* rhombohedral Al4CuRu [R-3m, rhombohedral], silicon replacing aluminum (next to 1 Cu and 3 Ru), 1 in 16: DFT (LDA) (remark: doubtful: the average over energy may be far from the value at the Fermi level itself, and can even change the other way) density of states within about 0.4 eV of the Fermi level 0.376 states/eV per atom
* trigonal NbSi3C4 [P3m1, trigonal], neutral niobium self-interstitial, 32-atom cell: DFT-PBEsol density of states within about 0.4 eV of the Fermi level 0.215 states/eV per atom
* ScCu2N2Cl [P-6m2], neutral Cl vacancy, 24-atom cell: DFT-r2SCAN density of states within about 0.4 eV of the Fermi level 0.754 states/eV per atom
* monoclinic MoW2TaSi8 [P2/m, monoclinic]: DFT-PBE density of states within about 0.4 eV of the Fermi level 0.240 states/eV per atom
* TaW2Mo2C5 [P3m1]: DFT-PBEsol density of states within about 0.4 eV of the Fermi level 0.294 states/eV per atom
* orthorhombic TiHf2C3 [Immm, orthorhombic], nitrogen replacing carbon (site 1 of 2), 16.7% N: WC density of states within about 0.4 eV of the Fermi level 0.181 states/eV per atom
* orthorhombic ReMoNb2S8 [Pmm2, orthorhombic]: PBE+D3(BJ) (remark: doubtful) density of states within about 0.4 eV of the Fermi level 0.245 states/eV per atom
* Hf2CSn MAX phase, neutral vacant carbon site, 32-atom cell: DFT-PBEsol (remark: doubtful) density of states within about 0.4 eV of the Fermi level 0.392 states/eV per atom
* hexagonal Ga2Ca [P63/mmc, hexagonal], neutral vacant gallium site, 24-atom cell: DFT-PBE density of states within about 0.4 eV of the Fermi level 0.312 states/eV per atom
* trigonal ordered Sn0.125Si0.375Ge0.5 [P3m1, trigonal]: DFT-r2SCAN (remark: doubtful) density of states within about 0.4 eV of the Fermi level 0.078 states/eV per atom
* tetragonal Cr2BaAs2 [I4/mmm, tetragonal]: DFT-PBEsol (remark: not the ground state) density of states within about 0.4 eV of the Fermi level 0.923 states/eV per atom, spin polarisation near the Fermi level 7.19 %, largest spin moment on one atom 1.701 μB [measured: ordered moment = 1.88 μB (ThCr2Si2 type tetragonal, for Cr, 2 K, powder neutron diffraction)]
* trigonal ordered Sn0.25Si0.625Ge0.125 [P3m1, trigonal]: DFT-PBE density of states within about 0.4 eV of the Fermi level 0.083 states/eV per atom, energy of mixing from SnGe3 and SnSi3 in the P3m1 structure 11.34 meV/atom
* trigonal NiTeSe [P3m1, trigonal], neutral antisite selenium on the tellurium sublattice, 27-atom cell: DFT-PBEsol density of states within about 0.4 eV of the Fermi level 0.481 states/eV per atom
* Pd2PtNi5 [P4/mmm], Fe substituting for Pd, 25% Fe: DFT-PBEsol density of states within about 0.4 eV of the Fermi level 1.320 states/eV per atom, spin polarisation near the Fermi level -51.47 %, net spin moment of the cell 10.96 μB, largest spin moment on one atom 2.874 μB
* trigonal Al2WHf3C2 [P3m1, trigonal], phosphorus replacing carbon (next to 3 Hf and 3 W), 1 in 8: r2SCAN+rVV10 density of states within about 0.4 eV of the Fermi level 0.311 states/eV per atom
* VWCrN3 [P3m1], C substituting for N (next to 3 Cr and 3 W), 16.7% C: DFT-PBEsol density of states within about 0.4 eV of the Fermi level 0.495 states/eV per atom
* monoclinic Mo2Nb2Se5Te3 [Pm, monoclinic], neutral vacant selenium site (site 5 of 5), 24-atom cell: r2SCAN+rVV10 (remark: doubtful: the average over energy may be far from the value at the Fermi level itself, and can even change the other way) density of states within about 0.4 eV of the Fermi level 0.301 states/eV per atom
* tetragonal CoFe2Mn [P4mm, tetragonal]: DFT-PBEsol density of states within about 0.4 eV of the Fermi level 0.956 states/eV per atom, spin polarisation near the Fermi level 34.47 %, largest spin moment on one atom 2.572 μB
* rhombohedral Nb2CO [R-3m, rhombohedral], neutral vacant carbon site, 28-atom cell: DFT-PBEsol density of states within about 0.4 eV of the Fermi level 0.287 states/eV per atom
* blue gold (In2Au): DFT-r2SCAN density of states within about 0.4 eV of the Fermi level 0.307 states/eV per atom
* hexagonal Sc7Mg [P-6m2, hexagonal], neutral vacant scandium site (site 3 of 3), 24-atom cell: DFT-r2SCAN density of states within about 0.4 eV of the Fermi level 1.626 states/eV per atom
* Ti3MoAl8 [Imm2], neutral Al vacancy (site 4 of 8), 24-atom cell: DFT (LDA) density of states within about 0.4 eV of the Fermi level 0.589 states/eV per atom
* CaMnSi [P4/nmm], Ge substituting for Si, 1 in 8: DFT-r2SCAN density of states within about 0.4 eV of the Fermi level 0.679 states/eV per atom, spin polarisation near the Fermi level -5.87 %, net spin moment of the cell 24.4 μB, largest spin moment on one atom 3.149 μB
* HfTi7N4 [Amm2], S substituting for N (site 1 of 3), 1 in 8: DFT-PBEsol density of states within about 0.4 eV of the Fermi level 0.514 states/eV per atom